We ran DFT-r2SCAN on BiMgHg (P4/nmm) and found that its mass density is 9.130 g/cc, its mean nearest-neighbour distance is 3.063 angstrom, its lattice parameter a is 4.681 angstrom, its cell parameter along the c axis is 7.203 angstrom and its ⟨dNN⟩ (Hg site, 9-fold coordination) is 3.182 angstrom.

We ran DFT-PBEsol on ordered Sn0.5Si0.5O2 (Cmmm) and found that its mass density is 5.871 g/cc, its mean nearest-neighbour distance is 1.838 angstrom, its lattice parameter a is 6.273 angstrom, its b is 6.435 angstrom, its cell parameter along the c axis is 2.954 angstrom and its ⟨dNN⟩ (Si site, 6-fold coordination) is 1.830 angstrom.

When rock-salt strontium sulphide (+1% uniaxial strain along [001]) is calculated with DFT-PBEsol, the mass density is 3.712 g/cc, the mean nearest-neighbour distance is 2.980 angstrom, the smallest first-neighbour distance of strontium is 2.980 angstrom, the distance from strontium to the furthest atom in its first coordination sphere is 3.014 angstrom and the avg. transverse strain εT is -0.130 %. As measured, unstrained SrS (NaCl type, Fm-3m) has a density of 3.7 g/cm³.

We ran DFT-PBEsol on Be2Ta (Fd-3m) and found that its mass density is 9.748 g/cc, its mean nearest-neighbour distance is 2.420 angstrom, its lattice parameter a is 6.473 angstrom and its ⟨dNN⟩ (Be site, 6-fold coordination) is 2.288 angstrom. Measurements on it find a density of 9.577 g/cm³ (X-ray density) and a = 6.507 Å (C15).

When CuW3 (Pm-3m) is calculated with DFT-PBEsol, the mass density is 17.47 g/cc, the mean nearest-neighbour distance is 2.744 angstrom, the lattice parameter a is 3.881 angstrom and the ⟨dNN⟩ (Cu site, 12-fold coordination) is 2.744 angstrom.

We ran DFT-PBEsol on cubic SrF2 (Fm-3m) (-0.75% biaxial strain in the (110) plane) and found that its mass density is 4.386 g/cc, its mean nearest-neighbour distance is 2.483 angstrom, its smallest first-neighbour distance of strontium is 2.483 angstrom, its distance from strontium to the furthest atom in its first coordination sphere is 2.498 angstrom and its relative change in the (110) interplanar spacing is 0.657 %. Measurements on unstrained SrF2 (Fm-3m) find a density of 4.24 g/cm³ (theoretical full density).

When rock-salt ScS (Fm-3m) is calculated with DFT-PBEsol, the mass density is 3.753 g/cc, the mean nearest-neighbour distance is 2.573 angstrom, the lattice parameter a is 5.147 angstrom and the ⟨dNN⟩ (S site, 6-fold coordination) is 2.573 angstrom. In experiments on it, the density is 3.66 g/cm³ (x-ray) and a = 5.172 Å (300 K, powder X-ray diffraction).

When diamond (carbon) (+0.8% biaxial strain in the (001) plane) is calculated with DFT-PBEsol, the mass density is 3.514 g/cc, the mean nearest-neighbour distance is 1.545 angstrom, the smallest first-neighbour distance of carbon is 1.545 angstrom, the distance from carbon to the furthest atom in its first coordination sphere is 1.545 angstrom and the relative change in the (001) interplanar spacing is -0.211 %. As measured, unstrained C (diamond, Fd-3m) has a density of 3.52 g/cm³ (natural).

We ran DFT-PBEsol on K2PtBr4 (potassium tetrabromoplatinate) (P4/mmm) and found that its mass density is 4.242 g/cc, its mean nearest-neighbour distance is 2.703 angstrom, its lattice parameter a is 7.314 angstrom, its cell parameter along the c axis is 4.339 angstrom and its ⟨dNN⟩ (Pt site, 4-fold coordination) is 2.433 angstrom. In the lab, K2PtBr4 (P4/mmm) shows a = 7.35, c = 4.326 Å (cell quoted from ICSD 6063).

When rock-salt calcium sulphide (+0.75% biaxial strain in the (001) plane) is calculated with DFT-PBEsol, the mass density is 2.650 g/cc, the mean nearest-neighbour distance is 2.809 angstrom, the smallest first-neighbour distance of sulfur is 2.809 angstrom, the distance from sulfur to the furthest atom in its first coordination sphere is 2.837 angstrom and the relative change in the (001) interplanar spacing is -0.248 %. When unstrained CaS (oldhamite, Fm-3m) is measured, the density is 2.602 g/cm³ (X-ray).

When PbYS2 (P4/mmm) is calculated with DFT-PBEsol, the mass density is 6.476 g/cc, the mean nearest-neighbour distance is 2.844 angstrom, the mean Y–neighbor distance (6 nearest neighbors) is 2.848 angstrom and the mean Pb–neighbor distance (6 nearest neighbors) is 2.848 angstrom.

When Au3Ta (Fm-3m) is calculated with DFT-PBEsol, the mass density is 18.92 g/cc, the mean nearest-neighbour distance is 2.802 angstrom, the lattice parameter a is 6.471 angstrom, the mean Ta–neighbor distance (8 nearest neighbors) is 2.802 angstrom and the mean Au–neighbor distance (8 nearest neighbors) is 2.802 angstrom.